In3GaAs3Sb in Cm by PET-MAD-S 1.6+D3(BJ) (machine-learned potential) => Hill shear modulus 25.60 GPa, polycrystalline Young's modulus (Hill) 66.38 GPa, Hill-averaged Poisson ratio 0.297, HV (empirical estimate) 3.865 GPa, longitudinal sound speed in the polycrystalline material 3.969 km s⁻¹, isotropic aggregate VS 2.134 km s⁻¹
CsBi4Te6 in C2/m, -1% biaxial strain in the (100) plane by r2SCAN => volume 37.6 Å^3/atom; vs measured: unstrained CsBi4Te6 (C2/m): volume = 36.49 Å³/atom (293 K, diffraction)
MoSe8TiW2 in #25 by HSE06 => N(E) within ~0.4 eV of EF 0.192 states/eV per atom
Cu6NiZn in #123 by PBEsol => volume 11.4 Å^3/atom
TlGeBiI6 in P312 by PBEsol => formation energy per atom -0.63 eV per atom
Cu6GeSn in #123 by HSE06 => lowest zone-center optical phonon frequency (negative if imaginary) 86.76 cm^-1
CdSb4Te7 in #164 by HLE16 => electron effective mass m* 0.14 m0
AsNi3Sr4 in #25 by vdW-DF2 => computed bandgap energy 0.00 eV
magnesium orthogermanate in #12 by r2SCAN => ⟨d⟩ from the Ge site to its 6 NNs 1.938 angstrom
As4Au3Ca2 in #99 by r2SCAN => formation energy per atom -0.48 eV per atom
Al7As7InP in #8, -1.5% (100) biaxial strain by HSE06 => computed bandgap energy 1.86 eV
CoMn3Nb2 in #166 by r2SCAN => volume 12.8 Å^3/atom